DFT results

When a neutral Al vacancy (next to 4 As) in Ga3Al2PAs4 in P1 (30-atom cell) is calculated with r2SCAN+rVV10 (remark: doubtful: the moment doesn't fit the electron count, so bands are partly filled on this k-mesh), the net spin magnetisation per cell is 1.123 Bohr magnetons and the maximum spin magnetic moment on a single atom is 0.174 Bohr magnetons.
When a neutral N monovacancy (V_N) (site 5 of 7) in ScGa3Al3N7 in Cm, #8 (periodic cell with 42 atoms) is calculated with r2SCAN+rVV10, the net spin magnetisation per cell is 1 Bohr magnetons and the maximum spin magnetic moment on a single atom is 0.103 Bohr magnetons.
We ran r2SCAN on the (11-20) face of Ti4CrAlC2 in P-6m2, #187 (t_film = 4.5 Å) (remark: doubtful: the cells may be in different spin or electronic states, so their differences needn't come from the stated change) and found that its maximum spin magnetic moment on a single atom is 2.974 Bohr magnetons.
We ran PBEsol on the (010) surface of Ti2GeO6 in C2/c (12.3 Å film) and found that its surface formation energy is 1.46 J/m^2.
We ran r2SCAN on a neutral Ti monovacancy (V_Ti) (site 1 of 4) in Ti8Al3 in C2/m, #12 (33-atom cell, Al-rich growth conditions) and found that its defect formation enthalpy ΔHf is 1.90 eV.
We ran SevenNet-l3i5 (machine-learned potential) on a neutral In monovacancy (V_In) (site 2 of 2) in In3AlP3As in Cm, #8 (32-atom supercell, referenced to the pure elements) (remark: doubtful: the cell, or its vacuum, may be too small for this result) and found that its defect formation enthalpy ΔHf is 2.84 eV.
We ran vdW-DF2 on a Ti-for-Zr substitution (Ti_Zr) in CaY2ZrP4 in P2/m, #10 (1/4 substitution) (remark: doubtful: it includes the strain energy of another functional's geometry) and found that its substitutional energy is 1.24 eV.
When a vanadium-for-Ga substitution in MnGaGe in P4/nmm, #129 (1/8 substitution) is calculated with r2SCAN (remark: doubtful), the substitutional energy is -0.27 eV.
We ran HSE06 on Mg2FeGa3 in P63/mmc and found that its calculated energy band gap is 0.00 eV.
We ran r2SCAN on Pt substituting for Ir in VIrAl2 in Fm-3m (1 in 8) and found that its substitutional energy is -0.35 eV.
We ran HSE06 on the (010) face of Tl2HgSe2 in Pbam, #55 (t_film = 11.4 Å) and found that its surface formation energy is 0.17 J/m^2.
We ran PBEsol on a Ti-for-Cd substitution (Ti_Cd) in chalcopyrite CdGeP2 (1/8 substitution) and found that its substitutional energy is -0.01 eV.
We ran HSE06 on a K-for-Ba substitution (K_Ba) (site 2 of 2) in Ba4CoTaO8 in Cmmm, #65 (1/12 substitution) (remark: doubtful: the run may have ended in a false, metastable or unconverged electronic or spin state) and found that its net spin magnetisation per cell is 9 Bohr magnetons and its maximum spin magnetic moment on a single atom is 3.118 Bohr magnetons.
We ran SOGGA on LiCu2AgCl4 in I-4, #82 and found that its E_f is -0.72 eV per atom.
We ran r2SCAN on a neutral Sc monovacancy (V_Sc) in Sc2SbTe in R-3m, #166 (periodic cell with 28 atoms) and found that its D(E) averaged from about 0.4 eV below to about 0.4 eV above EF is 0.412 states/eV per atom.
We ran HSE06 on a neutral S-on-Pt antisite (S_Pt) in PtSTe in C2/m, #12 (36-atom supercell, referenced to the pure elements) (remark: doubtful: it includes the strain energy of another functional's geometry) and found that its defect formation enthalpy ΔHf is 2.99 eV.
We ran PET-OMat-S (machine-learned potential) on a neutral Y monovacancy (V_Y) in Y3PdZn3Ge2 in P31m, #157 (54-atom supercell, referenced to the pure elements) and found that its defect formation enthalpy ΔHf is 3.18 eV.
When a neutral Y monovacancy (V_Y) in YGaGe in P3m1, #156 (periodic cell with 24 atoms) is calculated with LDA, the D(E) averaged from about 0.4 eV below to about 0.4 eV above EF is 0.295 states/eV per atom.
We ran PBEsol on Ti2Mo3 in R-3m, #166 and found that its D(E) averaged from about 0.2 eV below to about 0.2 eV above EF is 0.959 states/eV per atom.
When a Bi-for-Si substitution (Bi_Si) (site 1 of 2) in CsSiTe3 in Cc, #9 (1/8 substitution) is calculated with PBEsol, the substitutional energy is 0.95 eV.
When a Hg-for-Ga substitution (Hg_Ga) (site 1 of 5) in Ga5AlP3As3 in P3m1, #156 (1/15 substitution) is calculated with HLE16, the calculated widest band gap in the vicinity of the Fermi level is 0.910 eV and the calculated energy gap between occupied and unoccupied states is 0.000 eV.
When Ta3Te4 in P63/m, #176 is calculated with PBEsol, the E_f is -0.32 eV per atom.
When the (010) face of ordered InP0.5Sb0.5 in P21/m, #11 (t_film = 11.0 Å) is calculated with r2SCAN, the electron work function is 4.27 eV.
When NbSi4C5 in P3m1, #156 is calculated with optB88-vdW, the D(E) averaged from about 0.4 eV below to about 0.4 eV above EF is 0.235 states/eV per atom.
When the (110) face of ordered NbW0.8Mo0.2 in P4/mmm, #123 (t_film = 4.5 Å) is calculated with PBEsol (remark: doubtful), the D(E) averaged from about 0.2 eV below to about 0.2 eV above EF is 1.488 states/eV per atom.
When Ti2NbPd in P4/mmm, #123 is calculated with PBEsol, the Debye temperature from elastic wave velocities is 354.2 K.
We ran PBEsol on BeZn3S4 in P-43m, #215 and found that its highest Γ-point phonon frequency of the simulation cell is 505.7 cm^-1, its VRH Poisson's ratio is 0.291, its polycrystalline longitudinal sound velocity is 5.937 km s⁻¹, its polycrystalline transverse sound velocity is 3.220 km s⁻¹ and its Debye temperature from elastic wave velocities is 409.4 K.
When a P-for-As substitution (P_As) (site 1 of 2) in Co2As in P-62m, #189 (1/9 substitution) is calculated with PET-OMat-S (machine-learned potential), the substitutional energy is -1.44 eV.
We ran HSE06 on Zn substituting for In in Sc3PtAu2In3 in P31m (1 in 9) and found that its substitutional energy is 0.45 eV.
We ran B3LYP on a neutral La monovacancy (v_La) in LaVO4 in I41/a, #88 (periodic cell with 48 atoms) and found that its calculated widest band gap in the vicinity of the Fermi level is 2.745 eV, its net spin magnetisation per cell is 3 Bohr magnetons and its maximum spin magnetic moment on a single atom is 0.601 Bohr magnetons. When undoped LaVO4 (monoclinic monazite, P21/c) is measured, the band gap is 3.5 eV (powder).
When Ta2NbSe6H3 in Cm is calculated with r2SCAN+D3(BJ), the mean atomic volume is 16.8 Å³/atom.
We ran optB88-vdW+U on a Gd-for-Ru substitution (Gd_Ru) in B2 RuAl in Pm-3m, #221 (25% Gd substitution) and found that its D(E) averaged from about 0.4 eV below to about 0.4 eV above EF is 0.519 states/eV per atom, its DOS spin polarization near EF is 2.49 %, its net spin magnetisation per cell is 7.425 Bohr magnetons and its maximum spin magnetic moment on a single atom is 6.961 Bohr magnetons.